Calculated properties

We ran r2SCAN0 on BaCu2SnS4 [P3121] and found that its average volume per atom is 23 Å³/atom.
When SrGaGe [P63/mmc] is calculated with r2SCAN meta-GGA, the mass density is 5.11 g/cm³, the E_hull (compound itself excluded from the hull) is -11 meV atom⁻¹, the cohesive energy per atom is 3.47 eV atom⁻¹ and the electronic DOS g(EF) is 0.33 per eV per atom.
When Sn2GeSi [I-42d] is calculated with Boltzmann equation in the hybrid HSE06, the κL anisotropy (max/min) at room temperature from the HSE06 phonon BTE is 1.05, the lowest directional lattice thermal conductivity at room temperature from the Boltzmann transport equation with HSE06 is 59.80 W/mK, the mean relative phonon linewidth at room temperature (HSE06) is 0.4 % and the average κL at room temperature (HSE06, BTE) is 61.89 W/mK.
We ran r2SCAN meta-GGA on Ba4RhO6 [I4/mmm] and found that its formation energy per atom is -2.4 eV atom⁻¹.
When Cu3Au-type Pd3Sn (element: Pd) is calculated with r2SCAN, harmonic, the RMS displacement of Pd along one axis at 298 K (r2SCAN) is 0.085 Å.
When Ca2Cu3O5 [Cmmm] is calculated with r2SCAN+U with independent particles and r2SCAN+U's gap, at long wavelengths, the independent-particle birefringence Δn in the long-wavelength limit is 0.864 and the independent-particle refractive index in the long-wavelength limit is 2.52.
We ran r2SCAN+rVV10 on a (11-1)-oriented surface of Ag2HgSnTeS3 [Cm] (remark: perhaps lowered by a distortion) and found that its surface energy σ is 0.4 J/m2.
When chalcopyrite MgGeAs2 is calculated with r2SCANh, the average volume per atom is 24 Å³/atom.
We ran r2SCAN meta-GGA on Lu2S3 [R-3c] and found that its r2SCAN-BTE κl ∥ a at room temperature is 5.93 W/mK, its phonon thermal conductivity along b at room temperature from r²SCAN Boltzmann transport calculations is 5.93 W/mK, its c-axis phonon thermal conductivity κph at room temperature (Boltzmann transport equation, r²SCAN meta-GGA) is 7.65 W/mK, its cutoff MFP giving half of the total lattice thermal conductivity at room temperature by the BTE with the r2SCAN meta-GGA is 116.4 nm, its isotopically pure average lattice thermal conductivity at room temperature (r2SCAN, BTE) is 6.51 W/mK and its relative weight of four-phonon processes in the scattering of heat-conducting phonons at room temperature (r2SCAN Boltzmann transport) is 6.2 %.
When B2 MgAg is calculated with phonons alone in PBEsol, at 300 K, the electron mean free path λ (300 K) is 25.8 nm.
When CuAu-type NiPt is calculated with r2SCAN meta-GGA, the average interband ε2 from 800 to 2500 nm is 42.3, the spectrally averaged (700–1350 nm) volume-normalised absorption of a small nanosphere in water is 3.1 μm² per μm³ and the spectrally averaged (400–700 nm) volume-normalised absorption of a small nanosphere in water is 13.4 μm² per μm³.
When In3Te2S2 [C2/m] is calculated with Eliashberg theory (on r2SCAN's linear response, with PBEsol's spin-orbit correction), the coherence length ξ of the defect-free superconductor from r2SCAN, with any correction for spin-orbit interaction is 65 nm, the r2SCAN λ⟨ω²⟩ with spin-orbit correction where applied is 146 meV² and the Allen-Dynes logarithmic average frequency ωln (r2SCAN, any SOC correction included) is 8.4 meV.
When Ag2HgGeS4 [Pc] is calculated with Boltzmann equation in r2SCAN, the mean ratio of phonon line width to phonon frequency at room temperature (DFT-BTE, r2SCAN) is 8.75 %.
When LiAlSe2 [Pna21] is calculated with HSE06 hybrid DFT, the calculated band gap Eg is 4.2 eV. As measured, LiAlSe2 (Pna21) has a band gap of 3.6 eV (powder, optical band gap).
When Cu2HgGeTe3S [Cm] is calculated with r2SCAN+rVV10 (remark: without scattering by electrons), the r2SCAN-BTE κl ∥ a at room temperature is 1.93 W/mK, the phonon thermal conductivity along b at room temperature from r²SCAN Boltzmann transport calculations is 1.86 W/mK, the c-axis phonon thermal conductivity κph at room temperature (Boltzmann transport equation, r²SCAN meta-GGA) is 1.70 W/mK, the isotopically pure average lattice thermal conductivity at room temperature (r2SCAN, BTE) is 1.80 W/mK and the κL along the highest-κ direction at room temperature (r2SCAN, BTE) is 1.93 W/mK.
When orthorhombic LiGaS2 is calculated with r2SCAN+rVV10, the bulk modulus is 49 GPa.
When a (11-20)-oriented surface of BaTaSe3 [P63/mmc] is calculated with r2SCAN meta-GGA, the work function Φ is 3.9 eV.
We ran r2SCAN+rVV10 on ZnMnGa4Se8 [P-4] and found that its average volume per atom is 24 Å³/atom.
When Cs3IO5 [Cmcm] is calculated with r2SCANh, the average volume per atom is 22 Å³/atom.
When iron pyrite (FeS2) is calculated with r2SCAN+rVV10, the mass density is 5.10 g/cm³, the E_hull (compound itself excluded from the hull) is 7 meV atom⁻¹ and the cohesive energy per atom is 4.26 eV atom⁻¹. As measured, it has a density of 5.02 g/cm³ (pyrite) and a cohesive energy of 1152.1 kJ/mol (standard enthalpy of atomisation at 298 K).
We ran r2SCAN+U on Ni5O8 [R-3m] and found that its phonon mean free path at 50% cumulative lattice thermal conductivity at room temperature (BTE, r2SCAN+U) is 79.7 nm and its r2SCAN+U BTE 4ph share of heat-carrying phonon scattering at room temperature is 3.0 %.
When Ba2Sn2Bi [Cmmm] is calculated with r2SCAN+rVV10, the mass density is 6.62 g/cm³, the E_hull (compound itself excluded from the hull) is 36 meV atom⁻¹, the cohesive energy per atom is 3.63 eV atom⁻¹ and the electronic DOS g(EF) is 0.32 per eV per atom.
When MoRu3 [P-6m2] is calculated with r2SCAN meta-GGA, the total magnetic moment per atom is 0.0 μB per atom.
When ZnBe3Se4 [P-43m] is calculated with Boltzmann equation in r2SCAN, the Wigner coherence term as a fraction of the total lattice thermal conductivity at room temperature (r2SCAN, Boltzmann transport) is 0.64 %, the κL,max/κL,min at room temperature (r2SCAN, BTE) is 1.00, the 300 K lattice thermal conductivity (LTC) in the lowest-κ direction from r2SCAN Boltzmann transport calculations is 28.81 W/mK, the mean ratio of phonon line width to phonon frequency at room temperature (DFT-BTE, r2SCAN) is 0.50 % and the orientationally averaged κ_lat at room temperature from r2SCAN is 28.81 W/mK.
We ran DFT-LDA on a (001)-oriented surface of D023-ZrGa3 [I4/mmm] and found that its surface energy σ is 1.5 J/m2.
When Ba3AlAs3 [Cmce] is calculated with HSE06 hybrid DFT, the calculated direct band gap is 1.31 eV.
When Li2PdO2 [Immm] is calculated with HSE06+D3, the formation energy per atom is -1.5 eV atom⁻¹.
When the (02-21) surface of Ru2Al3 [P-3m1] is calculated with r2SCAN meta-GGA, the work function Φ is 4.4 eV.
We ran r2SCAN meta-GGA on PbZrO4 [P2/c] (temperature: 300) and found that its c-axis phonon thermal conductivity κph at room temperature (Boltzmann transport equation, r²SCAN meta-GGA) is 10.27 W/mK and its r2SCAN isotope effect P = (κ_pure − κ_nat)/κ_nat on the lattice thermal conductivity at room temperature is 0.44 %.
When In2AlAs3 [I-4m2] is calculated with HSE06 hybrid DFT, the calculated band gap Eg is 1.1 eV.
We ran r2SCAN meta-GGA on KTlO2 [P63/mmc] and found that its total magnetic moment per atom is 0.0 μB per atom.
We ran perturbation theory (r2SCAN) on Bi2SnSe4 [R-3m] and found that its high-frequency dielectric constant used as input to AMSET is 18.9.